formula  symmetry  system  experimental value  functional  remark  volume [Å^3/atom]
intermetallic HfAg$_{2}$In  Fm-3m, cubic  -  -  DFT (r2SCAN)  -  19.0
CuGaSeTe  I2$_{1}$2$_{1}$2$_{1}$, orthorhombic  +1.6% biaxial strain in the (100) plane  -  r²SCAN+rVV10+SOC  -  24.5
intermetallic BaAuGa$_{3}$  I4mm, tetragonal  -  -  HISS  -  22.5
indium gallium zinc oxide InGaZnO$_{4}$  R3m, rhombohedral  -  -  LC-ωPBE  -  11.4
potassium lithium cadmium telluride KLiCdTe$_{2}$  P3m1, trigonal  -  -  DFT (PBEsol)  -  31.1
cadmium zinc germanide CdZnGe  Cmcm, orthorhombic  -  -  DFT-LDA  doubtful: this method may have relaxed the cell to another structure than the given one  19.9
intermetallic Mg$_{2}$Cu  P6$_{3}$/mmc, hexagonal  -  Mg2Cu (Fddd): volume = 18.22 Å³/atom (diffraction)  r²SCAN+rVV10  -  17.2
Cd$_{4}$Te$_{3}$S  P-43m, cubic  -  -  DFT (r2SCAN)  -  32.6